Lu7Pd2Te2 (Imm2): calculated and measured properties

Volume: calculated: r²SCAN 25.43 Å³/atom; r2SCAN+rVV10 25.03 Å³/atom; GGA-PBE 25.82 Å³/atom | measured: 25.34 Å³/atom (diffraction)